Simulation summary

Al3GaO6 (Cm) / DFT-r2SCAN / a-axis length: 11.95 angstrom / cell parameter along the b axis: 2.947 angstrom / lattice parameter c: 5.664 angstrom
FeTeS (Pmn2_1, #31) / DFT-r2SCAN / hole effective mass (harmonic mean over directions): 0.762 m0 / G_VRH: 93.55 GPa / Young's modulus (Voigt–Reuss–Hill average): 221.3 GPa / polycrystalline Poisson's ratio ν (Hill average): 0.183 / longitudinal sound speed in the polycrystalline material: 5.908 km s⁻¹
Mo3Ge2Si4 (C2/m, #12) / DFT-PBE / shortest interatomic distance: 2.582 angstrom
HfTe2 (hafnium(IV) telluride) (P-3m1, #164), free-standing 2D crystal, layer number N = 1 / DFT (LDA) / average DOS within approximately ±0.2 eV of the Fermi level: 0.301 states/eV per atom
antifluorite dimagnesium stannide (111) surface, 15.7 Å thick / DFT (LDA) (remark: doubtful: it includes the strain energy of another functional's geometry) / specific surface energy: 0.5 J/m²
ZnCd2S3 (P3m1, #156) / HSE06@PBE / calculated largest gap near EF: 2.098 eV / calculated energy of the lowest unoccupied state relative to the highest occupied state: 2.098 eV
IrRhO4 (100) surface (Cmmm, #65), 9.6 Å thick / DFT-PBE / mean nearest-neighbor separation: 1.964 angstrom / slab thickness between the outermost nuclei: 8.837 angstrom / shortest interatomic distance: 1.917 angstrom
Al2Cu (C2/m) / DFT-r2SCAN (remark: doubtful) / average DOS within approximately ±0.4 eV of the Fermi level: 0.320 states/eV per atom
Ga9In3TeSe2S9 (P31m, #157) / r2SCANh+D4 (remark: doubtful: it includes the strain energy of another functional's geometry) / E_mix (ref. InGa3SeS3 and InGa3TeS3, both P3m1): -3.192 meV per atom
ordered InTe0.5Se0.5 (R3m, #160), free-standing 2D crystal, 3 ML / PBE+D3(BJ) / hole effective mass (harmonic mean over directions): 1.085 m0
YFeAsS (100) surface (P4/nmm, #129), 4.4 Å thick / DFT-PBE / maximum local spin moment: 1.982 μ_B / average DOS within approximately ±0.2 eV of the Fermi level: 0.506 states/eV per atom / degree of spin polarisation around EF: -0.04 %
ordered Zr0.5Ti0.5O2 (I4_1md, #109) / DFT-r2SCAN / calculated band gap: 2.8 eV [expt.: Zr0.5Ti0.5O2 (alloy, Pbcn): band gap = 3.65 eV (diffuse reflectance at room temperature)]
ordered Sc0.5Al0.5N (P3m1, #156), carbon dopant on a nitrogen site (C_N) (next to 1 Al and 3 Sc), 1 in every 18 substituted / DFT-PBEsol / substitution energy E_sub: 5.1 eV
ordered Hf0.5Zr0.5Cl4 (P2, #3) / DFT-PBEsol (remark: doubtful) / hole effective mass (harmonic mean over directions): 2.054 m0
zinc-blende Si0.5Ge0.5 / DFT-PBEsol / ω_max(Γ) of the simulation cell: 406.0 1/cm
MnS (manganese monosulfide) (R-3m, #166), neutral vacancy on the manganese sublattice (V_Mn), calculated in a cell of 28 atoms / DFT-r2SCAN (remark: doubtful: the moment doesn't fit the electron count, so bands are partly filled on this k-mesh) / calculated largest gap near EF: 1.188 eV / calculated energy of the lowest unoccupied state relative to the highest occupied state: 0.000 eV
Sn2GeSe6 (C2/m, #12) / r2SCAN+D3(BJ) / a-axis length: 13.93 angstrom / cell parameter along the b axis: 3.754 angstrom / lattice parameter c: 8.978 angstrom / density: 5.762 g/cm3 / mean nearest-neighbor separation: 2.628 angstrom / lattice parameter β (conventional cell): 105.8 degrees
SnIn (10-10) surface (P6_3/mmc, #194), 4.0 Å thick / DFT-PBE / work function Φ: 4.1 eV
YSc3In2P3N3 (C2/m) / MACE-MPA-0 (machine-learned potential) / ω_max(Γ) of the simulation cell: 641.0 1/cm
ordered W0.75Mo0.25S2 (P-6m2, #187), neutral molybdenum-on-tungsten antisite defect (Mo_W) (site 2 of 2), relative to the pure elements, supercell of 36 atoms / PET-OMAD-S (machine-learned potential) (remark: doubtful: it includes the strain energy of another functional's geometry) / defect formation enthalpy ΔHf: -0.2 eV
Hf3S5Se (R3, #146) / PET-OMat-S+D3(BJ) (machine-learned potential) / lowest optical-branch frequency at the BZ center (negative for an imaginary mode): 53.05 1/cm
Bi2PbTe4 (R3m, #160), free-standing 2D crystal, layer number N = 1 / DFT (LDA) (remark: doubtful) / CBM depth below vacuum: 5.6 eV
WZ indium monophosphide / MACE-MPA-0+D3(BJ) (machine-learned potential) / volume: 26 Å^3/atom [expt.: InP (F-43m): volume = 25.03 Å³/atom (diffraction)]
ordered Zr0.5Ti0.5S3 (Pm, #6) / PBE+D3(BJ) / density: 3.612 g/cm3 / mean nearest-neighbor separation: 2.295 angstrom / a-axis length: 4.998 angstrom / cell parameter along the b axis: 3.495 angstrom / lattice parameter c: 8.788 angstrom / lattice parameter β (conventional cell): 96.97 degrees